First-principles data

vdW-DF2 gives sursassite (Mn₂Al₃Si₃O₁₁(OH)₃) a computed bandgap energy of 2.20 eV.
HSE06 predicts that Bi2 Cl8 Hg3 S2 (C2/m) (on the r2SCAN+rVV10 structure) has a computed bandgap energy of 4.04 eV. Experimentally, it has an optical gap of 3.26 eV (at an unstated temperature, by optical measurement).
revPBE predicts that wurtzite InN (P6₃mc) has a computed bandgap energy of 0.00 eV. Measurements on InN (P63mc) find a band gap of 0.7 eV (photoluminescence).
HSEsol predicts that Cl7 Nb3 Se5 (P2₁/m) has a computed bandgap energy of 2.07 eV. Measurements on it find a band gap of 1.49 eV (monoclinic, 300 K).